Computed values

Measurements on unstrained Lu2SiO5 (C2/c) find an optical gap of 6.6 eV (8 K). According to HSE06, Lu2SiO5 (I41/amd) (on the lattice of Sc2SiO5) has a theoretical lowest direct bandgap of 4.842 eV.
At the PBEsol level, PdNi7Si4 (I-42m, No. 121) shows a K0 of 186 GPa.
At the MS-PBEl level, ZnGaScO4 (R3m, No. 160) shows a theoretical band gap of 2.57 eV.
At the rVV10 level, W3TaSe7Te (P3m1, No. 156) shows an electronic density of states near the Fermi level (within about 0.4 eV) of 0.272 states/eV per atom, a modulus of rigidity (Hill average) of 30.74 GPa, a VRH-averaged elastic modulus E of 76.47 GPa, an elastic modulus C11 of 160.2 GPa, an elastic modulus C12 of 39.64 GPa and an elastic modulus C13 of 13.43 GPa.
According to r2SCAN, PdLa3Ba (Pm-3m, No. 221) (fixed BaSr3Pd cell) has an electronic density of states near the Fermi level (within about 0.2 eV) of 2.302 states/eV per atom.
According to MACE-MPA-0 (machine-learned potential), Al6AgCuTi4 (C2/m, No. 12) has a cell volume per atom of 15.7 Å³ per atom.
At the PBEsol level, Fe2Mn (Cmcm, No. 63) (+2.4% equibiaxial strain in (100)) (remark: without LO-TO splitting) shows a highest-frequency Γ mode without LO–TO splitting of 296 1/cm.
According to PET-MAD-S 1.6 (machine-learned potential), GaAgMgTe3 (Cm, No. 8) has a formation enthalpy of -0.57 eV atom⁻¹.
According to r2SCAN, Al4InPAs4 (R3m, No. 160) (+1.5% strain along the [0001] axis, no transverse cell relaxation) has a theoretical lowest direct bandgap of 1.472 eV.
At the HSE06 level, Ru2NiPt (P4/mmm, No. 123) shows a theoretical band gap of 0.00 eV.
According to rVV10, TiNbS3Te (P3m1, No. 156) has a K0 of 44 GPa.
At the r2SCAN level, NaCsSeF6 (P312, No. 149) ((0001)-plane biaxial strain: +2%, cell clamped out of plane) shows a total energy per atom referenced to zero strain of 2.576 meV atom⁻¹ and a mean biaxial stress (tension positive) of 0.974 GPa.